First-principles data

1. WVS4, sheet: DFT-PBEsol work function Φ 5.91 eV
2. CaLaAlO<sub>4</sub> (No. 107), neutral V<sub>Ca</sub>, supercell size: 35 atoms: rSCAN maximum local spin moment 0.165 Bohr magnetons
3. SnGeSe<sub>4</sub> (No. 82), neutral V<sub>Ge</sub>, biaxially strained by +0.8% in the (001) plane, supercell of 30 atoms, pure-element chemical potentials: PBE+D3 E<sub>f</sub> 2.08 eV
4. TiTaC2 (R-3m), V substituting for Ta, 1 in 8: DFT (r2SCAN) substitutional energy 0.56 eV
5. ZrNi<sub>4</sub>Zn (No. 216): DFT (LDA) N(E) within ~0.4 eV of E<sub>F</sub> 0.679 states/eV per atom
6. zirconium monosulfide (No. 194), (10-10)-oriented surface, d<sub>slab</sub> = 11.6 Å: DFT (LDA) work function Φ 4.09 eV
7. BiSbS<sub>3</sub> (No. 160), nanosheet, layer count 2: PBE+D3(BJ) nearest-neighbor distance averaged over all atoms 2.736 Å, z<sub>max</sub> − z<sub>min</sub> of the atomic positions 15.71 Å, mean interlayer d-spacing 9.151 Å
8. HfTa<sub>2</sub>NbN<sub>4</sub> (No. 187), Zr<sub>Hf</sub>, 1/4 substitution: PET-OMAD-S (machine-learned potential) substitutional energy -0.17 eV
9. MoNiSi (F-43m), (110) surface, 5.9 Å film: DFT-PBE N(E) within ~0.2 eV of E<sub>F</sub> 0.820 states/eV per atom, spin polarisation near the Fermi level 42.41 %, maximum local spin moment 0.779 Bohr magnetons
10. MgCdSTe (No. 156), (11-20)-oriented surface, d<sub>slab</sub> = 6.5 Å: DFT-PBEsol surface energy per unit area 0.32 J/m2
11. LiMg (No. 38), -1.5% biaxial strain in the (10-10) plane: DFT-PBE unit-cell parameter a 4.990 Å, lattice parameter b 3.067 Å, c-axis length 5.442 Å
12. Ga<sub>2</sub>NAs (No. 156), neutral Ga<sub>As</sub>, supercell size: 36 atoms: DFT-PBE N(E) within ~0.4 eV of E<sub>F</sub> 0.129 states/eV per atom
13. LaY<sub>2</sub>TaO<sub>7</sub> (No. 63): DFT (r2SCAN) calculated density 6.721 g cm⁻³, nearest-neighbor distance averaged over all atoms 2.100 Å, unit-cell parameter a 10.65 Å, lattice parameter b 7.451 Å, c-axis length 7.595 Å, average distance between La and its 4 nearest neighbours 2.425 Å
14. antimony tribromide (No. 148), nanosheet, layer count 3: PBE0@PBE electron affinity (EA) 3.36 eV
15. Ga<sub>3</sub>AlO<sub>6</sub> (No. 146): PBE0@PBE theoretical bandgap energy 5.87 eV; vs measured: Al0.5Ga1.5O3 (alloy, monoclinic beta, C2/m): band gap = 5.15 eV (film, XPS energy loss onset)
16. MgZnCl<sub>4</sub>, nanosheet: r²SCAN+D3(BJ) IP 8.35 eV
17. lutetium monoselenide, (110) thin film, approx. thickness 10 Å, Pb instead of the outermost Lu: DFT-PBEsol N(E) within ~0.2 eV of E<sub>F</sub> 0.472 states/eV per atom
18. In2CTe (R3m): DFT-PBEsol (remark: doubtful) N(E) within ~0.2 eV of E<sub>F</sub> 0.019 states/eV per atom
19. HfTiSi<sub>4</sub> (No. 22), (110)-oriented surface, d<sub>slab</sub> = 8.5 Å: DFT (r2SCAN) N(E) within ~0.2 eV of E<sub>F</sub> 0.544 states/eV per atom
20. calcium acetylide-II, P<sub>C</sub>, 1/16 substitution: PW91 theoretical maximum gap around the Fermi energy 1.375 eV, theoretical highest occupied to lowest unoccupied eigenvalue gap 0.000 eV
21. Co<sub>2</sub>PAs (No. 31), (010)-oriented surface, d<sub>slab</sub> = 10.4 Å: DFT-PBE N(E) within ~0.2 eV of E<sub>F</sub> 0.697 states/eV per atom
22. orthorhombic chromium monoboride, (001)-oriented surface, d<sub>slab</sub> = 4.3 Å: DFT-PBEsol N(E) within ~0.2 eV of E<sub>F</sub> 0.747 states/eV per atom, spin polarisation near the Fermi level 15.68 %
23. WMoS<sub>3</sub>Te (No. 156), neutral V<sub>Te</sub>, supercell size: 24 atoms: rev-vdW-DF2 average displacement of first-nearest-neighbor atoms away from the defect site -0.069 Å, maximum host-atom displacement 0.091 Å
24. WTiO<sub>4</sub> (No. 65), (010)-oriented surface, d<sub>slab</sub> = 3.4 Å: DFT (r2SCAN) work function Φ 4.62 eV